{"formula": "CsCoCrCl6", "sg": "F-43m, #216", "xc": "r2SCAN+U", "cell volume per atom [Å³ per atom]": 26}
{"formula": "La2GeI2", "sg": "P-3m1", "xc": "r2SCAN+rVV10", "cell volume per atom [Å³ per atom]": 38, "experimental value": "volume 37.29 Å³/atom (diffraction)"}